{"formula": "AlAgAs2P2", "sg": "#5", "case": "external pressure of 0.5 GPa", "xc": "PBEsol", "remark": "doubtful", "static ε_r": 18.3}
{"formula": "Mg2GeO4", "sg": "Fd-3m", "xc": "PBEsol", "static ε_r": 8.4}
{"formula": "CaSr2O3", "sg": "#164", "case": "+2.4% equibiaxial strain in (0001), other strain components zero", "xc": "PBE", "static ε_r": 24.9}
{"formula": "fluorite-type SrCl2", "xc": "PBE", "static ε_r": 8.6, "observed": "static permittivity = 9.19 (298 K)"}
{"formula": "LiC", "sg": "Immm", "case": "-1.2% biaxial strain in the (001) plane", "xc": "PBEsol", "static ε_r": 6.0}
{"formula": "zincblende BP", "xc": "PBE", "static ε_r": 9.3, "observed": "static permittivity = 11"}
{"formula": "PtTiSi", "sg": "#216", "xc": "PBE", "static ε_r": 23.4}
{"formula": "SiGe3C4", "sg": "#215", "case": "-1.5% biaxial strain parallel to (111)", "xc": "PBEsol", "static ε_r": 10.7}